Task: estimate the RPBE result for W2MoGeSi5 (I4mm) (remark: doubtful: it includes the strain energy of another functional's geometry).
Answer: E_f -0.27 eV atom⁻¹

Task: estimate the PBEsol+D3 result for a two-dimensional (2D) nanosheet of CuSn3O4 (+6% uniaxial strain in its plane, at right angles to a shortest lattice vector, other dimensions held).
Answer: electronic density of states near the Fermi level (within about 0.2 eV) 0.338 states/eV per atom and largest local magnetic moment (spin contribution) 0.001 μB

Q: What does HSE06 give for SnSi3Ge4 (Pmm2)?
A: The computed electronic band gap is 0.79 eV.

Q: What does PBEsol give for LaRu3Pb2 (P6/mmm) (at 6 GPa)?
A: The atomic volume is 19.7 Å³/atom.

Q: What does rev-vdW-DF2 give for MnVN2Br2 (P-6m2) (+1.5% biaxial strain in the (0001) plane)?
A: The strain along the (0001) plane normal is -1.273 %.

Task: estimate the PBE result for Tl2Te5 (I4/m).
Answer: E_f -0.04 eV atom⁻¹

Task: estimate the PBE0@PBE result for Li2SiO3 (Cmc2_1) (-1.2% biaxial strain in the (001) plane).
Answer: computed electronic band gap 8.06 eV

Q: What does PET-OMat-S (machine-learned potential) give for chalcopyrite CuInSe2 (I-42d) (+2% biaxial strain in the (001) plane)?
A: The atomic volume is 25.7 Å³/atom.
Measurements on unstrained CuInSe2 (I-42d) find a volume of 24.30 Å³/atom (293 K, diffraction).

Task: estimate the PBE+U result for EuTlHfF7 (Cmcm).
Answer: atomic volume 18.6 Å³/atom

Q: What does PBE give for SiO2 (C2) (-1% biaxial strain in the (001) plane)?
A: The atomic volume is 17.3 Å³/atom.
Experiment gives unstrained SiO2 (P3221) a volume of 12.55 Å³/atom (diffraction).

Task: estimate the LDA result for ZrWO5 (I4mm) (at 7.5 GPa).
Answer: relative volume change -5.668 %

Q: What does PBE+D3(BJ) give for SnBi2S6 (R3) (+1% biaxial strain in the (0001) plane)?
A: The strain along the (0001) plane normal is -0.600 %.

Q: What does GFN1-xTB (tight binding) give for ordered In0.75Ga0.25P (P-4m2) (-1.6% biaxial strain in the (001) plane)?
A: The atomic volume is 24.9 Å³/atom.

Task: estimate the r²SCAN result for LaScAl2O6 (R32).
Answer: computed minimum direct energy gap 4.409 eV

Task: estimate the GFN1-xTB (tight binding) result for ordered Sn0.25Si0.25Ge0.5 (I-42d) (+2% uniaxial strain along [001]).
Answer: lowest ω_opt(Γ) (< 0 if imaginary) 44.11 cm^-1

Q: What does PW91+U give for Mn2Ta2O7 (Fd-3m) (remark: not the ground state)?
A: The net magnetic moment μ is 0.91 μB/atom.

Task: estimate the PBE+D3(BJ) result for WReS2Se2 (Pm).
Answer: atomic volume 18.4 Å³/atom

Task: estimate the r²SCAN result for Sr4Fe4O11 (Cmmm) (-1% uniaxial strain along [001]).
Answer: unit cell dimension a 7.691 Å, b lattice parameter 10.99 Å, c-axis length 5.413 Å, density 5.442 g/cm³, mean NN distance 2.037 Å and shortest Sr nearest-neighbour distance 2.528 Å
Experiment gives Sr4Fe4O11 (Cmmm) a = 7.702, b = 10.974, c = 5.473 Å (diffraction, on the paper's own axes).

Task: estimate the PET-OMat-S (machine-learned potential) result for ordered CuGa0.5Al1.5 (Pmmm).
Answer: atomic volume 16.4 Å³/atom

Task: estimate the PBEsol result for GeSi3C3Sn (Cm) (+3% uniaxial strain along [100], other dimensions held).
Answer: energy relative to the unstrained structure 10.92 meV atom⁻¹ and σ_uniaxial (tensile > 0) 8.366 GPa

Task: estimate the LDA result for double perovskite Ba2CaOsO6.
Answer: electronic density of states near the Fermi level (within about 0.2 eV) 0.688 states/eV per atom, spin polarization around the Fermi energy 9.34 % and largest local magnetic moment (spin contribution) 0.167 μB

Q: What does PBEsol give for NbC (P63mc) (at 10 GPa)?
A: The electronic density of states near the Fermi level (within about 0.4 eV) is 0.491 states/eV per atom and the relative enthalpy ΔH (vs. zincblende) is -150.2 meV atom⁻¹.

Q: What does PBEsol give for rutile GeO2 (-0.8% biaxial strain in the (001) plane)?
A: The computed minimum direct energy gap is 2.100 eV.
As measured, unstrained GeO2 (rutile, P42/mnm) has a band gap of 4.6 eV (single crystal, spectroscopic ellipsometry).

Q: What does PBE give for Ca4AsNbS8 (C2/m) (on the lattice of Ca4SbNbS8)?
A: The computed electronic band gap is 0.24 eV.